Computed values

Formula  Space group  Case  Theory  Remark  Result  experiment
CO2  P42/mnm  -  HSE06+D3  without LO-TO splitting  highest phonon wavenumber at q = 0 (without LO–TO splitting) 2431 cm⁻¹  CO2 (alpha-CO2 (cubic), Pa-3): highest zone-centre phonon = 2344 cm⁻¹ (film, 65 K, infrared transmission spectroscopy)
F<sub>6</sub>GaNaSn  P3, #143  with the lattice vectors of InSnGaF<sub>6</sub>  HSE06+BSE  -  lowest direct exciton binding energy 1.434 eV; first bright exciton energy E<sub>X</sub> 4.182 eV; n(589 nm) with excitonic effects 1.733  -
Ag<sub>5</sub>GaSr  I-4m2, #119  -  HSE06  -  calculated band gap 0.0 eV  -
Fe<sub>3</sub>Pt<sub>6</sub>Sc<sub>2</sub>Zr  C2/m, #12  -  PBEsol+DMFT  -  largest screened d-shell local moment in the paramagnetic phase 2.418 μB; max. d-shell μ<sub>inst</sub> 2.642 μB  -
wurtzite BeO  P63mc  +1.2% uniaxial strain along [1-100]  SevenNet-0 (machine-learned potential)  -  mean atomic volume 7 Å3/atom  unstrained BeO (P63mc): volume = 6.90 Å³/atom (diffraction)
RbCl2F  P4/mmm  -  PBEsol  without LO-TO splitting  highest phonon wavenumber at q = 0 (without LO–TO splitting) 442 cm⁻¹  -
TaSn  I4/mmm  on the lattice of VSn  HSE06  -  calculated band gap 0.0 eV  -
LaS<sub>3</sub>Sc  Cmcm, #63  with the lattice vectors of LaYS<sub>3</sub>  PBEsol  doubtful  total (electronic + ionic) dielectric constant 30  -